SiAs4Te7 (space group P-3m1); HSE06 hybrid DFT; theoretical least direct gap 0.32 eV; theoretical band gap with spin-orbit coupling 0.00 eV
Si(PO4)(OH) (space group P21/c); HSE06 hybrid DFT; theoretical least direct gap 8.10 eV
Ge2As2Se5 (space group P-3m1); HSE06 hybrid DFT; theoretical least direct gap 0.60 eV; theoretical band gap with spin-orbit coupling 0.53 eV
Rb2CoPd2S4 (space group Fmmm); HSE06 hybrid DFT; theoretical least direct gap 2.17 eV; density 4.26 g/cm³; energy above competing phases 59 meV/atom
α-CuGaO2; HSE06 hybrid DFT; theoretical least direct gap 3.82 eV; vs measured: CuGaO2 (Pna21): optical gap 1.47 eV (at an unstated temperature, by diffuse reflectance, on a powder)
SrIBr2 (space group C2/m); HSE06 hybrid DFT; theoretical least direct gap 2.73 eV
Li3BiZn2O6 (space group C2/m); HSE06 hybrid DFT; theoretical least direct gap 3.21 eV; theoretical band gap with spin-orbit coupling 3.14 eV
Ca2SeBr2 (space group P-3m1); HSE06 hybrid DFT; theoretical least direct gap 4.94 eV
(C6H16O2N2)(HI2O6)(IO3) (space group P21); HSE06 hybrid DFT; theoretical least direct gap 4.75 eV
CaZrGeO5 (space group P-1); HSE06 hybrid DFT; theoretical least direct gap 5.69 eV; density 4.42 g/cm³; energy above competing phases 5 meV/atom
BiMgVO5 (space group P21/c); r2SCAN+U; theoretical least direct gap 3.52 eV
AgAlTe2 (space group I-42d); HSE06 hybrid DFT; theoretical least direct gap 2.09 eV; density 5.26 g/cm³; energy above competing phases -68 meV/atom; vs measured: band gap 2.27 eV (300 K, room-temperature measurement quoted from Tell et al.)
BaSeF (space group Cmce); HSE06 hybrid DFT; theoretical least direct gap 2.62 eV
Ca3SiBr2 (space group Immm); HSE06 hybrid DFT; theoretical least direct gap 0.76 eV
Ag2GeTeS2 (space group Cmc21); HSE06 hybrid DFT; theoretical least direct gap 1.39 eV
Cu3Nb2O8 (space group P-1); HSE06 hybrid DFT; theoretical least direct gap 3.39 eV; theoretical band gap with spin-orbit coupling 3.30 eV; density 5.55 g/cm³; energy above competing phases -1 meV/atom; vs measured: Cu3Nb2O8 (P-1): band gap 2.5 eV (film, 145 nm, 295 K, UV-vis absorption edge)